Relaxed structures from a DFT study of interstitial Cr in Si3N4 (P63/m)

They can include metastable forms and reference structures, such as a clean host or a free molecule. Learned potentials proposed many of the starting structures, and made any amorphous part.

A periodic cell (CrN48Si36, charge +4), relaxed in r2SCAN:
85
Lattice="3.8028 -6.5866 5.8122 -7.6055 0 5.8122 -3.8028 -6.5866 -5.8122" pbc="T T T"
N -2.76 -8.79 -2.185
N -6.23 -6.393 -2.184
N -2.415 -4.58 -2.183
N -1.007 -10.982 -0.705
Si -3.583 -9.259 -0.734
N -5.177 -8.576 -0.729
N -9.003 -6.81 -0.705
N -1.4 -6.785 -0.726
Si -6.228 -5.443 -0.733
Si -1.597 -5.059 -0.732
N -4.834 -4.408 -0.726
N -1.399 -1.975 -0.705
Si -0.197 -10.494 0.75
N -7.611 -8.805 0.745
N -2.772 -8.769 0.719
Si -6.008 -8.118 0.725
Si -1.378 -7.735 0.725
N -6.205 -6.393 0.718
N -2.429 -4.602 0.721
Si -4.023 -3.917 0.726
Si -2.223 -1.516 0.75
N 0.018 -8.777 0.752
Si -8.99 -7.756 0.751
N -3.819 -2.185 0.751
Si -5.37 -11.618 2.145
Si 1.338 -5.436 2.144
Si -7.375 -2.716 2.145
Si -2.397 -12.025 2.187
N -3.79 -10.981 2.181
N -1.014 -11 2.184
Si -3.586 -9.248 2.166
N -5.19 -8.597 2.176
N -9.016 -6.795 2.185
N -1.375 -6.785 2.177
Si -6.217 -5.447 2.167
Si -9.209 -5.083 2.186
Si -1.608 -5.07 2.168
N -7.609 -4.4 2.184
N -4.846 -4.386 2.178
N -0.003 -4.386 2.181
Si 0.204 -2.654 2.186
N -1.377 -1.972 2.184
N -6.331 -11.382 3.614
Si -0.217 -10.517 3.638
N -7.602 -8.777 3.62
N -2.789 -8.764 3.62
N -0.012 -8.784 3.623
Si -6.002 -8.094 3.618
Si -8.994 -7.73 3.637
Si -1.406 -7.74 3.618
N -6.195 -6.382 3.619
N 1.607 -6.383 3.616
N -2.425 -4.62 3.62
Si -4.006 -3.936 3.619
N -3.801 -2.204 3.623
N -6.69 -1.998 3.615
Si -2.194 -1.521 3.637
Si -7.837 -10.461 3.66
Si 1.568 -8.146 3.661
Si -5.141 -1.153 3.661
Si -5.393 -11.684 5.111
N -3.82 -10.986 5.052
Si -3.606 -9.27 5.055
N -5.191 -8.573 5.074
N -1.391 -6.797 5.074
Si -6.221 -5.422 5.053
Si 1.408 -5.418 5.109
Si -1.58 -5.074 5.055
N -7.599 -4.373 5.06
N -4.826 -4.399 5.073
N 0.016 -4.405 5.054
Si -7.421 -2.66 5.111
N -6.218 -11.19 6.543
N -2.796 -8.781 6.511
Si -6.015 -8.08 6.506
Si -1.408 -7.759 6.507
N -6.206 -6.366 6.511
N 1.391 -6.38 6.542
N -2.405 -4.617 6.511
Si -3.987 -3.93 6.505
N -6.583 -2.192 6.543
N -5.078 -8.381 8.004
N -1.609 -6.795 8.001
N -4.717 -4.594 8.002
Cr -3.805 -6.588 8.716

A periodic cell (CrN48Si36, charge +4, atomic moments summing to 1.9 μB), relaxed in r2SCAN:
85
Lattice="3.8028 -6.5866 5.8122 -7.6055 0 5.8122 -3.8028 -6.5866 -5.8122" pbc="T T T"
N -2.754 -8.791 -2.185
N -6.237 -6.396 -2.185
N -2.417 -4.575 -2.184
N -1.011 -10.979 -0.709
Si -3.58 -9.257 -0.733
N -5.174 -8.577 -0.728
N -8.999 -6.811 -0.709
N -1.397 -6.781 -0.726
Si -6.225 -5.448 -0.732
Si -1.602 -5.06 -0.731
N -4.837 -4.41 -0.727
N -1.398 -1.976 -0.709
Si -0.201 -10.496 0.749
N -7.61 -8.806 0.747
N -2.769 -8.767 0.719
N 0.018 -8.776 0.748
Si -6.003 -8.117 0.723
Si -8.987 -7.753 0.749
Si -1.381 -7.729 0.724
N -6.208 -6.396 0.718
N -2.431 -4.601 0.72
Si -4.026 -3.921 0.725
N -3.819 -2.186 0.749
Si -2.221 -1.517 0.748
Si -5.36 -11.604 2.14
Si 1.32 -5.431 2.14
Si -7.368 -2.732 2.14
Si -2.395 -12.029 2.187
N -3.784 -10.978 2.185
N -1.014 -11.004 2.184
Si -3.58 -9.244 2.165
N -5.188 -8.602 2.176
N -9.018 -6.796 2.184
N -1.368 -6.781 2.177
Si -6.215 -5.455 2.165
Si -9.217 -5.086 2.187
Si -1.614 -5.066 2.166
N -7.613 -4.408 2.183
N -4.852 -4.386 2.177
N -0.009 -4.378 2.183
Si 0.205 -2.647 2.187
N -1.375 -1.968 2.183
N -6.339 -11.385 3.616
Si -0.223 -10.52 3.639
N -7.598 -8.769 3.621
N -2.789 -8.76 3.621
N -0.018 -8.785 3.619
Si -5.994 -8.091 3.617
Si -8.996 -7.723 3.64
Si -1.408 -7.734 3.617
N -6.193 -6.382 3.621
N 1.616 -6.387 3.616
N -2.428 -4.624 3.622
Si -4.008 -3.943 3.617
N -3.794 -2.213 3.622
N -6.688 -1.992 3.615
Si -2.189 -1.524 3.639
Si -7.844 -10.446 3.665
Si 1.558 -8.16 3.665
Si -5.122 -1.159 3.665
Si -5.395 -11.687 5.116
N -3.822 -10.987 5.056
Si -3.602 -9.267 5.056
N -5.186 -8.573 5.074
N -1.392 -6.795 5.073
Si -6.224 -5.424 5.056
Si 1.408 -5.418 5.116
Si -1.582 -5.074 5.056
N -7.601 -4.371 5.058
N -4.828 -4.401 5.074
N 0.016 -4.405 5.055
Si -7.423 -2.659 5.116
N -6.222 -11.191 6.543
N -2.793 -8.783 6.514
Si -6.014 -8.077 6.501
Si -1.408 -7.76 6.501
N -6.21 -6.366 6.514
N 1.392 -6.383 6.543
N -2.406 -4.616 6.514
Si -3.986 -3.931 6.501
N -6.58 -2.19 6.543
N -5.069 -8.377 8.001
N -1.619 -6.79 8.001
N -4.718 -4.601 8.002
Cr -3.803 -6.588 8.723

A periodic cell (CrN48Si36, charge +2, atomic moments summing to 3.4 μB), relaxed in r2SCAN:
85
Lattice="3.8028 -6.5866 5.8122 -7.6055 0 5.8122 -3.8028 -6.5866 -5.8122" pbc="T T T"
N -2.765 -8.781 -2.18
N -6.218 -6.39 -2.189
N -2.422 -4.59 -2.184
N -1.021 -10.963 -0.719
Si -3.582 -9.266 -0.73
N -5.168 -8.568 -0.729
N -9.028 -6.811 -0.724
N -1.411 -6.789 -0.723
Si -6.232 -5.439 -0.736
Si -1.599 -5.066 -0.727
N -4.837 -4.405 -0.731
N -1.37 -1.975 -0.721
Si -0.204 -10.483 0.737
N -7.603 -8.776 0.724
N -2.769 -8.772 0.724
N 0.024 -8.771 0.749
Si -6.006 -8.111 0.72
Si -8.991 -7.753 0.739
Si -1.374 -7.738 0.728
N -6.194 -6.389 0.716
N -2.438 -4.609 0.721
Si -4.023 -3.911 0.722
N -3.807 -2.185 0.738
Si -2.211 -1.52 0.735
Si -5.374 -11.617 2.147
Si 1.337 -5.396 2.143
Si -2.404 -12.023 2.18
N -3.797 -10.985 2.179
N -1.017 -10.995 2.179
Si -3.584 -9.259 2.17
N -5.184 -8.588 2.177
N -9.033 -6.798 2.18
N -1.387 -6.788 2.181
Si -6.214 -5.451 2.167
Si -9.215 -5.085 2.18
Si -1.613 -5.068 2.172
N -7.616 -4.429 2.172
N -4.84 -4.396 2.173
N -0.023 -4.382 2.186
Si -7.352 -2.755 2.164
Si 0.209 -2.664 2.184
N -1.367 -1.962 2.177
N -6.341 -11.338 3.607
Si -0.219 -10.505 3.635
Si -7.859 -10.422 3.641
N -2.786 -8.769 3.626
N -0.006 -8.779 3.625
N -7.595 -8.748 3.633
Si -5.996 -8.092 3.625
Si -8.997 -7.726 3.638
Si -1.399 -7.741 3.625
N -6.178 -6.379 3.625
N 1.593 -6.371 3.608
N -2.436 -4.629 3.627
Si -4.012 -3.927 3.62
N -6.592 -2.171 3.632
N -3.779 -2.208 3.618
Si -2.19 -1.523 3.633
Si 1.572 -8.146 3.657
Si -5.14 -1.195 3.662
Si -5.405 -11.679 5.096
N -3.827 -10.993 5.056
Si -3.598 -9.281 5.067
N -5.177 -8.568 5.081
N -1.404 -6.797 5.083
Si -6.22 -5.424 5.066
Si 1.399 -5.411 5.102
Si -1.592 -5.071 5.069
N -7.608 -4.401 5.08
N -4.827 -4.397 5.075
N 0.004 -4.405 5.067
Si -7.395 -2.699 5.103
N -6.231 -11.196 6.536
N -2.782 -8.8 6.524
Si -6.003 -8.085 6.522
Si -1.399 -7.766 6.514
N -6.183 -6.366 6.528
N 1.404 -6.381 6.534
N -2.433 -4.617 6.525
Si -4.013 -3.892 6.514
N -6.582 -2.194 6.541
N -5.068 -8.426 8.01
N -1.594 -6.806 8.009
N -4.816 -4.42 7.985
Cr -3.803 -6.589 8.716

A periodic cell (CrN48Si36, charge -2), relaxed in r2SCAN with forces of up to 0.12 eV/Å left:
85
Lattice="3.8028 -6.5866 5.8122 -7.6055 0 5.8122 -3.8028 -6.5866 -5.8122" pbc="T T T"
N -2.803 -8.8 -2.174
N -6.194 -6.362 -2.194
N -2.547 -4.495 -2.186
Si -6.216 -5.392 -0.751
Si -1.61 -5.066 -0.837
N -4.876 -4.31 -0.751
N -1.03 -11.086 -0.689
Si -3.62 -9.265 -0.728
N -5.21 -8.588 -0.74
N -9.01 -6.805 -0.707
N -1.459 -6.824 -0.742
N -1.376 -1.96 -0.727
N -6.026 -6.365 0.629
Si -0.219 -10.51 0.731
N -2.833 -8.756 0.733
N -0.037 -8.787 0.749
Si -6.015 -8.084 0.738
Si -9.008 -7.742 0.748
Si -1.416 -7.749 0.72
N -2.438 -4.6 0.672
Si -4.005 -3.857 0.679
N -3.808 -2.148 0.678
Si -2.215 -1.508 0.72
N -7.61 -8.736 0.754
Si -6.031 -5.509 2.145
Si -1.627 -5.051 2.139
N -7.57 -4.428 2.145
N -4.817 -4.263 2.12
Si -2.454 -11.998 2.177
Si -5.41 -11.666 2.19
N -3.835 -10.968 2.19
N -1.079 -10.957 2.167
Si -3.675 -9.233 2.189
N -5.257 -8.585 2.183
N -9.08 -6.821 2.21
N -1.465 -6.775 2.161
Si 1.37 -5.441 2.196
N -0.022 -4.402 2.176
Si -7.403 -2.71 2.181
Si 0.196 -2.683 2.186
N -1.389 -1.968 2.175
Si -9.217 -5.063 2.278
Si -0.302 -10.405 3.61
N -2.839 -8.739 3.631
N -0.058 -8.707 3.617
Si 1.569 -8.112 3.63
Si -8.908 -7.875 3.639
Si -6.186 -7.94 3.63
Si -1.453 -7.7 3.624
N -5.379 -6.294 3.641
Cr -7.559 -6.004 3.62
N -2.449 -4.602 3.616
Si -4.037 -3.892 3.63
N -6.598 -2.168 3.631
N -3.807 -2.168 3.624
Si -2.222 -1.506 3.631
Si -5.196 -1.152 3.636
N -6.247 -11.327 3.655
Si -7.823 -10.65 3.658
N -7.637 -9.004 3.662
N 1.383 -6.383 3.653
Si -5.4 -11.669 5.125
N -3.822 -10.973 5.081
Si -3.676 -9.236 5.078
N -5.267 -8.599 5.084
N -1.469 -6.769 5.085
Si -6.037 -5.512 5.12
Si 1.343 -5.448 5.105
Si -1.632 -5.046 5.085
N -7.571 -4.425 5.103
N -0.028 -4.399 5.1
N -4.821 -4.267 5.143
Si -7.392 -2.71 5.08
N -2.834 -8.738 6.528
Si -6.035 -8.127 6.535
Si -1.419 -7.738 6.526
N -6.612 -2.174 6.546
N -6.246 -11.224 6.574
N -6.098 -6.404 6.615
N 1.374 -6.38 6.558
N -2.448 -4.609 6.556
Si -4.013 -3.857 6.584
N -5.202 -8.595 8.006
N -1.417 -6.801 7.982
N -4.832 -4.449 7.999

A periodic cell (CrN48Si36, charge -2, atomic moments summing to 3.2 μB), relaxed in r2SCAN with forces of up to 0.21 eV/Å left:
85
Lattice="3.8028 -6.5866 5.8122 -7.6055 0 5.8122 -3.8028 -6.5866 -5.8122" pbc="T T T"
N -2.776 -8.757 -2.176
N -6.183 -6.386 -2.17
N -2.44 -4.611 -2.166
N -1.038 -10.982 -0.728
Si -3.59 -9.26 -0.723
N -5.144 -8.503 -0.718
N -9.008 -6.781 -0.724
N -1.449 -6.794 -0.713
Si -6.232 -5.442 -0.721
Si -1.607 -5.068 -0.721
N -4.804 -4.47 -0.724
N -1.35 -1.99 -0.747
Si -0.235 -10.52 0.739
N -2.809 -8.789 0.74
N -0.052 -8.799 0.695
N -7.625 -8.75 0.735
Si -6.021 -8.088 0.734
Si -1.42 -7.761 0.73
Si -8.999 -7.703 0.741
N -6.226 -6.362 0.745
N -2.425 -4.627 0.731
Si -4.019 -3.923 0.724
N -3.749 -2.229 0.689
Si -2.185 -1.53 0.714
Si -2.52 -12.038 2.177
N -3.908 -11.025 2.161
N -1.07 -11.011 2.183
Si -3.651 -9.326 2.173
N -5.186 -8.522 2.184
N -1.423 -6.809 2.181
N -9.013 -6.738 2.19
Si -6.267 -5.356 2.183
Si 1.362 -5.434 2.168
Si -1.597 -5.083 2.17
Si -9.151 -4.966 2.189
N -4.788 -4.444 2.183
N -0.004 -4.391 2.183
N -7.589 -4.267 2.188
Si 0.215 -2.672 2.191
N -1.359 -1.964 2.182
Si -0.239 -10.529 3.633
N -2.823 -8.784 3.602
N -7.611 -8.735 3.636
Si 1.542 -8.169 3.63
Si -6.004 -8.079 3.638
Si -1.435 -7.753 3.646
Si -8.995 -7.704 3.628
N -6.221 -6.357 3.628
N 1.421 -6.407 3.622
N -2.414 -4.635 3.61
Si -4.006 -3.939 3.64
Si -2.188 -1.513 3.638
N -6.224 -11.097 3.703
Si -7.81 -10.447 3.663
N -0.065 -8.801 3.663
N -6.41 -2.347 3.742
N -3.738 -2.243 3.69
Si -5.118 -1.198 3.656
N 0.025 -4.393 5.041
Si -5.404 -11.64 5.096
N -3.811 -10.998 5.071
Si -3.578 -9.295 5.079
N -5.163 -8.533 5.101
N -1.419 -6.779 5.092
Si -6.23 -5.441 5.089
Si 1.391 -5.44 5.08
Si -1.574 -5.04 5.065
N -4.801 -4.466 5.101
N -7.616 -4.415 5.128
Si -7.355 -2.708 5.096
N -2.616 -8.94 6.429
N -2.35 -4.408 6.434
Si -6.059 -8.144 6.542
Si -1.345 -7.774 6.54
N -6.246 -6.403 6.541
N 1.444 -6.391 6.517
Si -3.984 -3.887 6.515
N -6.254 -11.217 6.552
N -6.586 -2.168 6.568
Si -3.543 -8.905 7.983
N -5.373 -8.76 7.988
N -1.053 -6.877 8.007
Si -1.808 -5.225 7.954
N -4.819 -4.384 7.993
Cr -3.836 -6.491 8.293

A periodic cell (CrN48Si36, charge -4), relaxed in r2SCAN with forces of up to 0.34 eV/Å left:
85
Lattice="3.8028 -6.5866 5.8122 -7.6055 0 5.8122 -3.8028 -6.5866 -5.8122" pbc="T T T"
N -2.797 -8.774 -2.186
N -6.17 -6.354 -2.161
N -2.68 -4.571 -2.188
N -5.211 -8.606 -0.755
Si -1.683 -5.031 -0.841
N -1.066 -11.027 -0.717
Si -3.614 -9.255 -0.741
N -9.025 -6.799 -0.72
N -1.484 -6.795 -0.718
Si -6.205 -5.421 -0.659
N -4.923 -4.275 -0.712
N -1.414 -1.871 -0.729
Si -0.263 -10.484 0.725
N -2.84 -8.758 0.735
N -7.62 -8.73 0.725
Si -6.006 -8.113 0.739
Si -9.024 -7.733 0.733
Si -1.436 -7.726 0.726
N -5.902 -6.403 0.695
N -2.498 -4.606 0.695
Si -4.045 -3.852 0.72
N -3.836 -2.134 0.703
Si -2.242 -1.485 0.718
N -0.058 -8.763 0.754
Si -1.629 -5.034 2.13
N -0.013 -4.398 2.139
Si -2.467 -12 2.197
Si -5.436 -11.656 2.194
N -3.851 -10.994 2.202
N -1.135 -10.917 2.16
Si -3.674 -9.266 2.193
N -5.277 -8.711 2.154
N -9.087 -6.803 2.178
N -1.483 -6.764 2.174
N -7.765 -4.36 2.176
N -4.807 -4.275 2.167
Si -7.465 -2.734 2.205
Si 0.2 -2.674 2.166
N -1.393 -1.95 2.165
Si -9.293 -5.045 2.28
Si -5.703 -5.782 2.418
Si -7.834 -10.567 3.642
Si -0.37 -10.385 3.628
N -2.82 -8.831 3.643
N -0.095 -8.689 3.634
Si 1.53 -8.071 3.628
Si -6.07 -7.897 3.639
Si -8.891 -7.795 3.636
Si -1.508 -7.695 3.632
N -4.62 -6.587 3.635
N 1.363 -6.341 3.613
Cr -7.537 -5.899 3.626
N -2.389 -4.524 3.612
Si -4 -3.865 3.628
N -6.629 -2.144 3.63
N -3.81 -2.138 3.618
Si -2.219 -1.496 3.631
Si -5.226 -1.152 3.633
N -6.279 -11.311 3.655
N -7.619 -8.924 3.654
Si -5.709 -5.782 4.846
Si -5.434 -11.664 5.134
N -3.831 -11.024 5.112
Si -3.674 -9.289 5.106
N -5.286 -8.726 5.126
N -1.49 -6.761 5.089
Si 1.337 -5.428 5.081
Si -1.636 -5.035 5.08
N -0.032 -4.388 5.105
N -7.773 -4.328 5.054
N -4.783 -4.289 5.105
Si -7.454 -2.711 5.061
N -2.858 -8.737 6.548
Si -6.035 -8.13 6.539
Si -1.456 -7.734 6.535
N -5.979 -6.411 6.549
Si -4.023 -3.855 6.549
N -6.63 -2.158 6.524
N -6.34 -11.263 6.555
N 1.364 -6.354 6.556
N -2.456 -4.612 6.551
Si -6.211 -5.432 7.92
N -5.248 -8.556 8.027
N -1.441 -6.791 7.985
N -4.835 -4.4 7.983

A periodic cell (CrN48Si36, charge -4, atomic moments summing to 1.8 μB), relaxed in r2SCAN with forces of up to 0.13 eV/Å left:
85
Lattice="3.8028 -6.5866 5.8122 -7.6055 0 5.8122 -3.8028 -6.5866 -5.8122" pbc="T T T"
N -2.78 -8.762 -2.186
Si -6.003 -8.066 -2.171
N -6.139 -6.329 -2.187
N -2.441 -4.611 -2.198
N -4.824 -4.405 -0.751
N -1.044 -10.984 -0.746
Si -3.593 -9.259 -0.74
N -5.145 -8.511 -0.72
N -1.438 -6.755 -0.743
Si -6.249 -5.404 -0.734
Si -1.554 -4.993 -0.739
N -8.826 -6.752 -0.649
N -1.527 -2.121 -0.589
N -0.083 -8.769 0.63
Si -0.229 -10.483 0.704
N -2.808 -8.736 0.722
Si -6.025 -8.083 0.705
Si -8.973 -7.737 0.728
Si -1.419 -7.7 0.703
N -6.212 -6.368 0.708
N -2.416 -4.612 0.71
Si -4.006 -3.936 0.71
N -7.59 -8.801 0.751
N -3.853 -2.218 0.762
Si -2.265 -1.544 0.779
N -4.73 -4.571 2.098
N -7.613 -4.342 2.133
Si 0.22 -2.659 2.125
Si -2.435 -12.003 2.171
Si -5.358 -11.682 2.152
N -1.032 -10.97 2.156
N -3.796 -10.93 2.19
Si -3.601 -9.222 2.183
N -5.185 -8.522 2.162
N -9.014 -6.767 2.189
N -1.424 -6.77 2.167
Si -6.244 -5.374 2.155
Si 1.359 -5.442 2.164
Si -9.172 -5.015 2.158
Si -1.638 -5.024 2.204
N -0.012 -4.383 2.186
N -1.351 -1.93 2.208
Si -7.361 -2.501 2.381
N -6.262 -11.286 3.623
Si -7.822 -10.492 3.619
Si -0.214 -10.48 3.616
N -7.613 -8.773 3.605
N -0.004 -8.778 3.609
N -2.799 -8.718 3.625
Si 1.717 -8.245 3.616
Si -6.031 -8.055 3.596
Si -9.001 -7.714 3.623
Si -1.363 -7.732 3.619
N 1.457 -6.397 3.616
N -6.236 -6.348 3.613
N -2.476 -4.549 3.627
Si -4.296 -3.725 3.62
N -5.926 -2.938 3.599
Si -5.408 -1.199 3.628
N -3.749 -2.082 3.655
Si -7.339 -2.507 4.853
N -5.213 -8.532 5.022
Si -1.632 -5.043 5.038
Si -5.375 -11.684 5.101
N -3.815 -10.926 5.056
Si -3.607 -9.208 5.111
N -1.391 -6.772 5.054
Si 1.367 -5.453 5.068
Si -6.24 -5.378 5.077
N -0.006 -4.388 5.083
N -7.598 -4.34 5.079
N -4.733 -4.554 5.152
N -6.272 -11.218 6.514
N -2.801 -8.717 6.519
Si -6.088 -8.11 6.469
Si -1.395 -7.733 6.531
N -6.258 -6.38 6.517
N 1.422 -6.373 6.536
N -2.39 -4.587 6.542
Si -3.993 -3.934 6.537
N -6.549 -2.179 6.532
N -5.36 -8.728 7.817
N -1.221 -6.749 7.909
N -4.823 -4.424 7.99
Cr -3.867 -7.146 9.446

A periodic cell (CrN48Si36, charge -4, atomic moments summing to 3.2 μB), relaxed in r2SCAN with forces of up to 0.30 eV/Å left:
85
Lattice="3.8028 -6.5866 5.8122 -7.6055 0 5.8122 -3.8028 -6.5866 -5.8122" pbc="T T T"
N -2.785 -8.773 -2.192
Si -5.988 -8.067 -2.177
N -6.125 -6.331 -2.188
N -2.44 -4.62 -2.199
N -1.032 -11.006 -0.756
Si -3.593 -9.264 -0.74
N -5.143 -8.518 -0.723
N -8.884 -6.752 -0.678
N -1.447 -6.767 -0.748
Si -6.234 -5.404 -0.735
Si -1.551 -5.006 -0.743
N -4.815 -4.403 -0.75
N -1.533 -2.082 -0.617
N -0.085 -8.772 0.625
Si -0.223 -10.487 0.7
N -7.597 -8.798 0.738
N -2.81 -8.744 0.726
Si -6.027 -8.086 0.702
Si -8.999 -7.752 0.711
Si -1.423 -7.706 0.703
N -6.213 -6.374 0.699
N -2.407 -4.609 0.707
Si -4 -3.943 0.713
N -3.866 -2.221 0.761
Si -2.277 -1.542 0.771
N -4.719 -4.587 2.099
N -7.618 -4.368 2.115
Si 0.222 -2.669 2.109
Si -2.427 -12.003 2.171
Si -5.347 -11.672 2.156
N -1.024 -10.973 2.151
N -3.783 -10.931 2.189
Si -3.603 -9.222 2.193
N -5.187 -8.526 2.161
N -9.031 -6.781 2.174
N -1.425 -6.778 2.17
Si -6.245 -5.376 2.154
Si 1.367 -5.449 2.156
Si -9.174 -5.028 2.153
Si -1.633 -5.031 2.2
N -0.005 -4.397 2.195
N -1.354 -1.94 2.191
Si -7.44 -2.523 2.472
N -6.226 -11.227 3.62
Si -7.813 -10.49 3.609
Si -0.208 -10.487 3.613
N -7.616 -8.772 3.6
N -0.007 -8.782 3.604
N -2.805 -8.716 3.643
Si 1.708 -8.251 3.6
Si -6.032 -8.06 3.596
Si -9.009 -7.723 3.614
Si -1.367 -7.738 3.626
N -6.237 -6.355 3.611
N 1.477 -6.419 3.616
N -2.468 -4.551 3.625
Si -4.279 -3.729 3.611
N -5.903 -2.916 3.571
Si -5.38 -1.213 3.609
N -3.735 -2.082 3.654
Si -7.389 -2.537 4.774
N -5.22 -8.544 5.028
Si -1.633 -5.046 5.041
Si -5.36 -11.663 5.095
N -3.796 -10.925 5.064
Si -3.609 -9.2 5.141
N -1.392 -6.776 5.062
Si 1.364 -5.46 5.071
Si -6.238 -5.379 5.07
N -4.729 -4.555 5.139
N -7.597 -4.36 5.09
N -0.003 -4.396 5.077
N -6.267 -11.216 6.507
Si -6.093 -8.11 6.466
Si -1.414 -7.735 6.545
N -6.247 -6.385 6.514
N 1.419 -6.374 6.539
N -2.385 -4.585 6.545
Si -3.993 -3.934 6.528
N -6.568 -2.191 6.506
N -2.848 -8.676 6.574
N -5.374 -8.725 7.825
N -1.208 -6.745 7.922
N -4.816 -4.432 7.984
Cr -3.819 -6.879 9.652

A periodic cell (CrN48Si36, atomic moments summing to 3.4 μB), relaxed in r2SCAN:
85
Lattice="3.8028 -6.5866 5.8122 -7.6055 0 5.8122 -3.8028 -6.5866 -5.8122" pbc="T T T"
N -2.779 -8.769 -2.183
N -6.209 -6.378 -2.181
N -2.429 -4.619 -2.178
N -1.035 -10.979 -0.716
Si -3.591 -9.26 -0.729
N -5.167 -8.544 -0.73
N -9.001 -6.793 -0.723
N -1.414 -6.796 -0.727
Si -6.223 -5.429 -0.731
Si -1.596 -5.07 -0.727
N -4.822 -4.407 -0.733
N -1.384 -2.013 -0.694
Si -0.214 -10.501 0.734
N -7.605 -8.777 0.722
N -2.783 -8.771 0.726
N 0 -8.788 0.716
Si -6.01 -8.107 0.72
Si -8.985 -7.742 0.729
Si -1.382 -7.748 0.723
N -6.192 -6.382 0.719
N -2.438 -4.633 0.723
Si -4.014 -3.917 0.721
N -3.799 -2.203 0.728
Si -2.213 -1.525 0.735
Si -2.439 -12.013 2.18
N -3.837 -10.991 2.177
N -1.032 -10.991 2.185
Si -3.597 -9.277 2.174
N -5.177 -8.558 2.171
N -9.015 -6.796 2.181
N -1.396 -6.799 2.174
Si -6.219 -5.439 2.172
Si 1.355 -5.419 2.163
Si -9.203 -5.076 2.187
Si -1.6 -5.078 2.168
N -7.606 -4.41 2.177
N -4.826 -4.408 2.175
N -0.016 -4.38 2.163
Si -7.385 -2.706 2.154
Si 0.205 -2.666 2.179
N -1.373 -1.959 2.188
Si -0.206 -10.488 3.631
N -7.605 -8.767 3.628
N -2.772 -8.773 3.619
N 0.033 -8.773 3.627
Si -6.008 -8.101 3.618
Si 1.649 -8.094 3.642
Si -1.364 -7.751 3.625
Si -8.991 -7.738 3.633
N -6.195 -6.381 3.624
N 1.412 -6.359 3.626
N -2.43 -4.632 3.617
Si -4.008 -3.924 3.626
N -6.597 -2.167 3.627
N -3.787 -2.21 3.641
Si -2.203 -1.512 3.637
Si -5.157 -1.171 3.642
N -6.247 -11.203 3.66
Si -7.826 -10.472 3.651
Si -5.391 -11.65 5.103
N -3.803 -10.976 5.088
Si -3.588 -9.262 5.071
N -5.17 -8.548 5.064
N -1.406 -6.796 5.079
Si -6.226 -5.436 5.076
Si 1.373 -5.423 5.092
Si -1.59 -5.066 5.069
N -7.606 -4.4 5.082
N -4.827 -4.411 5.077
N -0.004 -4.388 5.076
Si -7.401 -2.686 5.095
N -2.768 -8.784 6.521
Si -6.017 -8.114 6.514
Si -1.373 -7.754 6.525
N -6.21 -6.384 6.528
N 1.405 -6.382 6.538
N -2.419 -4.578 6.498
Si -4.008 -3.905 6.522
N -6.582 -2.18 6.54
N -6.239 -11.215 6.553
N -5.162 -8.561 7.958
N -1.412 -6.818 7.991
Si -1.65 -5.084 7.975
N -4.811 -4.424 7.99
Cr -3.802 -6.587 8.718

A periodic cell (CrN48Si36, charge -4), relaxed in HSE06 with forces of up to 0.24 eV/Å left:
85
Lattice="3.8028 -6.5866 5.8122 -7.6055 0 5.8122 -3.8028 -6.5866 -5.8122" pbc="T T T"
N -2.802 -8.779 -2.185
N -6.171 -6.353 -2.161
N -2.676 -4.579 -2.187
N -5.215 -8.605 -0.75
Si -1.685 -5.025 -0.83
N -1.068 -11.026 -0.718
Si -3.617 -9.257 -0.74
N -9.027 -6.797 -0.716
N -1.474 -6.79 -0.731
Si -6.206 -5.422 -0.659
N -4.921 -4.277 -0.712
N -1.412 -1.866 -0.729
Si -0.262 -10.48 0.721
N -2.838 -8.752 0.732
N -0.054 -8.76 0.749
N -7.623 -8.729 0.727
Si -6.009 -8.108 0.743
Si -9.025 -7.731 0.74
Si -1.43 -7.723 0.717
N -5.898 -6.398 0.696
N -2.499 -4.606 0.699
Si -4.046 -3.854 0.723
N -3.837 -2.137 0.704
Si -2.242 -1.484 0.72
Si -1.628 -5.033 2.132
N -0.014 -4.399 2.139
Si -2.467 -11.998 2.199
Si -5.433 -11.652 2.195
N -3.849 -10.99 2.201
N -1.131 -10.917 2.158
Si -3.672 -9.262 2.192
N -5.279 -8.711 2.156
N -9.077 -6.798 2.191
N -1.479 -6.765 2.168
N -7.769 -4.365 2.189
N -4.811 -4.28 2.17
Si -7.466 -2.74 2.205
Si 0.198 -2.677 2.167
N -1.395 -1.95 2.167
Si -9.295 -5.038 2.27
Si -5.71 -5.783 2.421
Si -7.834 -10.569 3.641
Si -0.367 -10.385 3.627
N -2.813 -8.834 3.642
N -0.089 -8.688 3.631
Si 1.534 -8.068 3.627
Si -6.067 -7.893 3.639
Si -8.898 -7.806 3.636
Si -1.505 -7.696 3.629
N -4.633 -6.593 3.636
N 1.361 -6.339 3.613
Cr -7.537 -5.902 3.626
N -2.392 -4.527 3.612
Si -4.003 -3.869 3.63
N -6.63 -2.147 3.63
N -3.814 -2.141 3.62
Si -2.222 -1.497 3.632
Si -5.229 -1.152 3.636
N -6.278 -11.314 3.655
N -7.615 -8.924 3.652
Si -5.715 -5.782 4.843
N -7.778 -4.33 5.039
Si -5.432 -11.658 5.133
N -3.829 -11.023 5.111
Si -3.672 -9.289 5.104
N -5.287 -8.729 5.12
N -1.487 -6.763 5.09
Si 1.334 -5.427 5.082
Si -1.637 -5.035 5.081
N -0.035 -4.388 5.106
N -4.782 -4.297 5.106
Si -7.456 -2.715 5.061
N -2.858 -8.741 6.549
Si -6.032 -8.124 6.533
Si -1.456 -7.737 6.536
N -5.974 -6.406 6.548
Si -4.022 -3.855 6.55
N -6.632 -2.156 6.526
N -6.34 -11.261 6.553
N 1.363 -6.353 6.557
N -2.456 -4.613 6.552
Si -6.213 -5.433 7.919
N -5.244 -8.548 8.023
N -1.441 -6.79 7.986
N -4.835 -4.4 7.982
